{"compound": "scheelite-type strontium molybdate", "method": "HSE06", "computed lowest direct band-gap energy E_dir [eV]": 5.231, "hole effective mass m_h* harmonically averaged over directions [m0]": 2.381}
{"compound": "coesite (silica)", "system": "(010) plane strained biaxially by +1.6%", "method": "DSH", "computed lowest direct band-gap energy E_dir [eV]": 10.15, "observed": "unstrained SiO2 (P42/mnm): optical gap 8.75 eV (single crystal, 290 K, optical absorption threshold)"}
{"compound": "Al8As7Sb", "space_group": "R3", "method": "r²SCANh", "computed lowest direct band-gap energy E_dir [eV]": 0.929, "median energy of optical excitations [eV]": 4.131}
{"compound": "Ruddlesden-Popper Ca3Ti2O7", "method": "r2SCAN", "computed lowest direct band-gap energy E_dir [eV]": 2.911, "observed": "band gap 3.94 eV (single crystal, 300 K, optical absorption)"}
{"compound": "stannite-type Cu2ZnGeTe4", "method": "HSE06", "computed lowest direct band-gap energy E_dir [eV]": 0.499}
{"compound": "CuAgC4N6", "space_group": "Amm2, orthorhombic", "system": "(001) plane strained biaxially by +2%", "method": "LDA", "computed lowest direct band-gap energy E_dir [eV]": 2.497}
{"compound": "Ge6Se5Te", "space_group": "C2/m", "method": "LDA", "remark": "doubtful: the gap is so narrow that the bands may be crossed or inverted", "computed lowest direct band-gap energy E_dir [eV]": 0.104}
{"compound": "GeC2N2Se2", "space_group": "P-1, triclinic", "method": "evGW0@r²SCAN", "computed lowest direct band-gap energy E_dir [eV]": 3.543}
{"compound": "C26H16Te2", "space_group": "P21/c, monoclinic", "method": "r²SCAN0", "computed lowest direct band-gap energy E_dir [eV]": 3.475}
{"compound": "C16Cl8N2", "space_group": "P-1, triclinic", "method": "HSE06+D3(BJ)", "computed lowest direct band-gap energy E_dir [eV]": 1.869}
{"compound": "CuAu-type InGaP2", "system": "(001) plane strained biaxially by +2.4%", "method": "PBE0@PBE", "computed lowest direct band-gap energy E_dir [eV]": 2.213, "observed": "unstrained Ga0.5In0.5P (alloy, F-43m): band gap 1.9 eV (298 K, direct, random alloy (disordered Ga/In))"}
{"compound": "PbCdSe2", "space_group": "P63mc", "system": "-4.5% uniaxial strain along [11-20], other dimensions held", "method": "HSE06", "computed lowest direct band-gap energy E_dir [eV]": 1.790}
{"compound": "Hf4Se5S3", "space_group": "Pm, monoclinic", "system": "Pm-ordered, unlike-pair fraction 50%", "method": "RS-DDH", "computed lowest direct band-gap energy E_dir [eV]": 1.185}
{"compound": "vacancy-ordered double perovskite Cs2TeBr6", "space_group": "Fm-3m", "system": "+0.75% uniaxial strain along [001]", "method": "HSE06", "computed lowest direct band-gap energy E_dir [eV]": 3.029}
{"compound": "Nb3VO10 (niobium vanadium oxide)", "space_group": "P1, triclinic", "system": "(001) plane strained biaxially by +1.6%", "method": "HSE06", "computed lowest direct band-gap energy E_dir [eV]": 3.506}
{"compound": "V4Fe2NiPtSn4", "space_group": "I-4, tetragonal", "method": "HSE06", "computed lowest direct band-gap energy E_dir [eV]": 1.266, "G_H [GPa]": 40.04, "modulus of elasticity (Hill average) [GPa]": 111.3, "elastic stiffness c11 [GPa]": 267.8, "elastic stiffness c12 [GPa]": 119.7, "elastic stiffness c13 [GPa]": 115.7}
{"compound": "In3Ga3NP4As", "space_group": "P1, triclinic", "system": "(010) plane strained biaxially by -0.75%", "method": "r2SCAN", "computed lowest direct band-gap energy E_dir [eV]": 0.711}
{"compound": "C14H4Cl6N4", "space_group": "P-1", "method": "DD-RSH-CAM", "computed lowest direct band-gap energy E_dir [eV]": 4.723}
{"compound": "Pb3SnTe4 (lead tin telluride)", "space_group": "C2/m, monoclinic", "system": "(001) plane strained biaxially by +1%", "method": "MS2", "computed lowest direct band-gap energy E_dir [eV]": 0.574}
{"compound": "MgGeZnSe3", "space_group": "P3m1, trigonal", "system": "under 0.5 GPa", "method": "r²SCANh", "computed lowest direct band-gap energy E_dir [eV]": 1.791}
{"compound": "SrNiO3 (strontium nickelate)", "space_group": "P63mc, hexagonal", "system": "(11-20) plane strained biaxially by -2.25%", "method": "SCAN0", "computed lowest direct band-gap energy E_dir [eV]": 4.199}
{"compound": "TaVP2O10", "space_group": "P4mm", "system": "at 4 GPa", "method": "PBEsol", "computed lowest direct band-gap energy E_dir [eV]": 1.702}
{"compound": "Bi2GeN2O2", "space_group": "P-3m1, trigonal", "method": "evGW0@r²SCAN", "computed lowest direct band-gap energy E_dir [eV]": 1.975, "median energy of optical excitations [eV]": 5.371}
{"compound": "HfTiGe2O8", "space_group": "Imm2, orthorhombic", "system": "(001) plane strained biaxially by -0.75%", "method": "BEEF-vdW", "computed lowest direct band-gap energy E_dir [eV]": 1.563}